DFT results

We ran DFT-PBE on MnFe5Sn2Ge2 [Cm] and found that its net magnetization is 1.10 μ_B/atom.
We ran DFT-r2SCAN on C14 Laves phase NbFe2 (sheared by +2.25% between the [0001] and [1-100] axes) and found that its net magnetization is 1.42 μ_B/atom.
We ran vdW-DF-cx on CrTaTe4 [P2/m] (AFM, alternating (010) planes) and found that its net magnetization is 0.00 μ_B/atom.
When CdV2Se4 [Fd-3m] (lattice fixed to that of CdCr2Se4) is calculated with DFT-PBEsol, the net magnetization is 0.57 μ_B/atom.
We ran rev-vdW-DF2 on BiMnO3 [P4mm] and found that its net magnetization is 0.00 μ_B/atom. Experimentally, BiMnO3 (phase not stated) has a saturation moment per atom of 0.72 μB (bulk, low temperature, per perovskite unit cell).
We ran DFT-PBE on Sr2CrVO6 [Fm-3m] and found that its net magnetization is 0.27 μ_B/atom.
We ran DFT-PBEsol on an ultrathin sheet of FeOCl (remark: not the ground state; doubtful) and found that its net magnetization is 1.31 μ_B/atom.
We ran DFT (LDA) on TiNiAl [Amm2] (under uniaxial strain of +1% in the [010] direction) and found that its net magnetization is 0.10 μ_B/atom.
When fcc Co is calculated with WC, the net magnetization is 1.63 μ_B/atom. Experiment gives it a saturation moment per atom of 1.7 μB (close-packed cubic).
We ran DFT-PBE on MnFeNi2 [P4/mmm] (-3% (001) biaxial strain) and found that its net magnetization is 0.00 μ_B/atom.
We ran DFT-r2SCAN on CsMnCoF5 [Imma] and found that its net magnetization is 0.25 μ_B/atom.
When TaTi4N5 [P-6m2] is calculated with DFT-PBE, the net magnetization is 0.22 μ_B/atom.
We ran DFT-r2SCAN on NaCoMnF6 [P42nm] and found that its net magnetization is 0.78 μ_B/atom.
When MnVPAs [P3m1] is calculated with DFT-PBE, the net magnetization is 0.41 μ_B/atom.
When FeCoO2 [P4/mmm] is calculated with DFT-PBEsol (remark: not the ground state), the net magnetization is 1.73 μ_B/atom.
We ran DFT-PBE on FePtNi6 [P4/mmm] (under uniaxial strain of +1.5% in the [001] direction) and found that its net magnetization is 0.86 μ_B/atom.
We ran DFT-PBE on CaMnF4 [I4/mcm] (-1.2% (001) biaxial strain) and found that its net magnetization is 0.83 μ_B/atom.
When KYCo2O6 [P4/mmm] is calculated with DFT-PBEsol, the net magnetization is 0.36 μ_B/atom.
When FeSi-type MnSi is calculated with DFT (LDA), the net magnetization is 0.39 μ_B/atom. As measured, it has a saturation moment per atom of 0.2 μB (magnetization measurement).
When MnSe [P63/mmc] (+1% strain along [0001], no Poisson relaxation) is calculated with DFT-r2SCAN, the net magnetization is 0.00 μ_B/atom.
We ran DFT (LDA) on Cs2MnTe2 [Ibam] (-1.5% uniaxial strain along [010]) and found that its net magnetization is 1.00 μ_B/atom.
When Fe3Se4 [C2/m] is calculated with DFT-PBEsol, the net magnetization is 0.49 μ_B/atom. Experimentally, it has a saturation moment per atom of 0.1671 μB (powder, experimental value quoted from Tewari 2020).
When VSnSe4 [P-3m1] (+1.5% (0001) biaxial strain) is calculated with DFT (LDA), the net magnetization is 0.19 μ_B/atom.
We ran DFT (LDA) on Bh CoPt [P-6m2] and found that its net magnetization is 1.09 μ_B/atom. Experiment gives CoPt (tetragonal, P4/mmm) a saturation moment per atom of 1.18 μB.